{"formula": "Li2Cd3Cl8", "sg": "C2/m", "xc": "r2SCAN+rVV10", "formation energy per atom [eV per atom]": -1.62}
{"formula": "Bi3InS6", "sg": "P21/m", "case": "elements: metals", "xc": "r2SCAN+rVV10", "formation energy E_f of the most favorable swap defect between two different elements [eV]": -0.03}
{"formula": "Mo13O33", "sg": "C2", "xc": "hybrid DFT (HSE06)", "V/N [Å3/atom]": 13.0}
{"formula": "BaSrTa2O7", "sg": "Immm", "xc": "r2SCAN+rVV10", "elastic shear modulus [GPa]": 77, "Young's modulus [GPa]": 195}
{"formula": "YMgCo2Ni2", "sg": "Imm2", "case": "(100) surface", "xc": "DFT (r2SCAN)", "WF [eV]": 3.66}
{"formula": "anosovite-type Ta3N5", "xc": "r2SCANh", "theoretical E_gap [eV]": 2.23}
{"formula": "Li2CdSnS4", "sg": "Pmn21", "xc": "the study of doping limits (r2SCAN, against HSE06's band edges)", "n-type doping limit below the conduction band minimum [eV]": 0.58, "p-type pinning level E_pin − E_VBM [eV]": 1.01}
{"formula": "Ba2OTe", "sg": "P4/nmm", "observed": "band gap = 2.93 eV (single crystal, optical absorption edge)", "xc": "hybrid DFT (HSE06)", "theoretical E_gap [eV]": 2.65}